DFT results

| Compound | Space group | Theory | Volume per atom [Å^3/atom] | experiment |
|---|---|---|---|---|
| rock-salt zirconium nitride | Fm-3m, No. 225 | LDA | 11.6 | volume 11.99 Å³/atom (diffraction) |